DFT results

rhombohedral Rb2CdSe2O6 (R-3m, No. 166) was studied in N12, where its computed widest gap near the Fermi level equals 3.833 eV and its computed gap between filled and empty levels equals 3.833 eV. As measured, it has a band gap of 4.75 eV (powder, UV-vis diffuse reflectance).
Within r2SCAN, Co substituting for Ir in TiIrCuAl (F-43m) (1 in 8) is found to have a substitution energy of 1.4 eV.
A substitutional W impurity at the Ag site in trigonal AgAlS2 (silver aluminium sulfide) (P3m1, No. 156) (on 1 of 9 sublattice sites) was studied in HSE06, where its lattice constant a equals 3.514 Å, its lattice constant c equals 6.895 Å, its mean distance from the doped site to its 4 nearest neighbours equals 2.565 Å and its change in volume per atom equals 0.262 %.
Within PBEsol, a (010)-oriented orthorhombic YScInN3 surface (Pmmn, No. 59) (d_slab = 7.1 Å) is found to have a surface energy of 1.0 J/m².
Within r2SCAN, a (110)-oriented tetragonal Zr2NbBi surface (P4/mmm, No. 123) (d_slab = 7.8 Å) is found to have a mean distance to the nearest neighbour of 2.950 Å, a distance between the film's outermost nuclei of 6.111 Å and a shortest distance between two atoms of 2.886 Å.
Within r2SCAN+D3(BJ), As substituting for Bi in tetradymite (Bi2Te2S) (R-3m) (1 in 14) is found to have a lattice constant a of 4.237 Å, a lattice constant c of 30.45 Å, a mean distance from the doped site to its 6 nearest neighbours of 2.952 Å and a change in volume per atom of -0.911 %.
a (110)-oriented monoclinic TiTa2Te4 surface (C2/m, No. 12) (d_slab = 3.5 Å) was studied in PBEsol, where its mean distance to the nearest neighbour equals 2.707 Å, its distance between the film's outermost nuclei equals 2.934 Å and its shortest distance between two atoms equals 2.681 Å.
Within r2SCAN, a (010)-oriented monoclinic MgTi5N6 surface (C2/m, No. 12) (d_slab = 4.5 Å) is found to have a mean distance to the nearest neighbour of 2.057 Å, a distance between the film's outermost nuclei of 2.998 Å and a shortest distance between two atoms of 2.017 Å.
A nanosheet of monoclinic Mo4S5Se2Te (Pm, No. 6) (3 layers thick) was studied in SCAN+rVV10 (remark: doubtful), where its electron affinity equals 3.7 eV.
Within r2SCAN, cubic Ba2FeBiO6 (Fm-3m, No. 225) (remark: not the ground state) is found to have a net magnetic moment of 0.3 μB per atom.
Rh2CoSn (I4/mmm) was studied in MS1, where its density of states within about 0.2 eV of the Fermi level equals 0.421 states/eV per atom, its mean Fermi velocity equals 6.152 10⁵ m/s, its spin polarisation near the Fermi level equals 12.32 % and its largest spin moment on one atom equals 2.004 μB.
Within MACE-MPA-0 (machine-learned potential), the (100) surface of Ta5Co (C2/m) (14.4 Å film) is found to have a surface energy of 2.7 J/m².
Within MACE-MPA-0 (machine-learned potential), orthorhombic Y4AlSe2 (Cmcm, No. 63) (remark: without LO-TO splitting) is found to have a highest zone-center phonon frequency of 244 cm⁻¹.
The (010) surface of Cd3S2Se (Fdd2) (12.5 Å film) was studied in r2SCAN, where its electron affinity equals 4.4 eV.
Se substituting for O (site 3 of 4) in La3AlO6 (Cmc21) (1 in 24) was studied in evGW@r2SCAN, where its computed widest gap near the Fermi level equals 6.820 eV and its computed gap between filled and empty levels equals 6.820 eV.
Na substituting for Ti in L12 TiAl3 (Pm-3m) (1 in 8) was studied in TM, where its substitution energy equals 2.0 eV.
a (110)-oriented tetragonal Ti4VFe5 surface (P4/mmm, No. 123) (d_slab = 8.2 Å) was studied in PBEsol, where its computed band gap equals 0.0 eV.
A neutral In-on-Nb antisite in a sheet of InNbO3 (30-atom simulation cell, with respect to the elemental phases) was studied in HSE06 (remark: doubtful: it includes the strain energy of another functional's geometry), where its formation energy equals 6.4 eV.
A substitutional Zr impurity at the La site in rhombohedral CaLa2CoO6 (R-3, No. 148) (on 1 of 8 sublattice sites) was studied in r2SCAN, where its density of states within about 0.4 eV of the Fermi level equals 0.227 states/eV per atom, its spin polarisation near the Fermi level equals -35.96 %, its net spin moment of the cell equals 2.997 μB and its largest spin moment on one atom equals 0.863 μB.
A substitutional Sn impurity at the Mo site in α-molybdenum ditelluride (on 1 of 8 sublattice sites) was studied in LDA (remark: doubtful), where its net spin moment of the cell equals 0.245 μB and its largest spin moment on one atom equals 0.069 μB.
Within PET-OMat-S (machine-learned potential), MoVC2 (P-3m1) is found to have a formation energy of -0.2 eV per atom.
A neutral N vacancy (next to 3 Nb and 3 Y) in YNbN2 (Pnma) (32-atom cell, from the pure elements) was studied in PBEsol, where its formation energy equals 3.2 eV.
CoRhZnB (P21) was studied in PET-OMat-S (machine-learned potential), where its volume equals 11 Å³ per atom.
Within PBEsol, Au substituting for Ti in Ti3Pt (Pm-3n) (1 in 24) is found to have a density of states within about 0.4 eV of the Fermi level of 1.090 states/eV per atom.